Calculated properties

At the r2SCAN+D3(BJ) level, La₄RhAg₃ (space group Pmm2, No. 25) (-2.25% (100) biaxial strain, out-of-plane dimension fixed) shows a computed electronic band gap of 0.00 eV. According to HSE, Mg₄Pt₂Ag (space group R3̄m, No. 166) ((0001)-plane biaxial strain: -0.8%) has a computed electronic band gap of 0.00 eV. At the RS-DDH level, wurtzite-derived Mg₂PN₃ (-1.2% uniaxial deformation along [010]) shows a computed electronic band gap of 5.83 eV. In the lab, unstrained Mg2PN3 (Cmc21) shows a band gap of 5.0 eV (powder, diffuse reflectance). At the GGA-PBEsol level, K₂Li₄SbAs (space group Pmm2, No. 25) shows a computed electronic band gap of 0.72 eV. At the HSE level, Na₆AsPS₈ (space group Pm, No. 6) ([001] axis strained by +2%, remaining dimensions unchanged) shows a computed electronic band gap of 3.40 eV. At the HSE level, SrCaO2 (space group R-3m) (+2% biaxial strain in the (0001) plane, other dimensions held) shows a computed electronic band gap of 4.91 eV. According to PBEsol+D3(BJ), delta-AuSn (space group P6₃/mmc, No. 194) ((0001)-plane biaxial strain: -2%) has a computed electronic band gap of 0.00 eV. Measurements on unstrained AuSn (B8_1, P63/mmc) find a band gap of 0 eV (a metal, no gap). According to r2SCAN+D3(BJ), vanadium dioxide(R) has a computed electronic band gap of 0.00 eV. In experiments on VO2 (monoclinic, P21/c), the optical gap is 0.62 eV (semiconducting phase, just below the 340 K transition, optical measurements). According to AM05, Sr₈SnPbO₁₂ (space group R3̄, No. 148) (-2% uniaxial deformation along [112̄0]) has a computed electronic band gap of 2.38 eV. At the DFT-LDA level, Mg₂VO₃ (space group P3̄m1, No. 164) shows a computed electronic band gap of 0.00 eV. According to r²SCAN, WMo3Se8 (space group P-6m2) (-1% biaxial strain in the (0001) plane) has a computed electronic band gap of 1.08 eV. At the HSE level, MgScNO (space group Pbcm, No. 57) (at 6 gigapascals) shows a computed electronic band gap of 2.71 eV.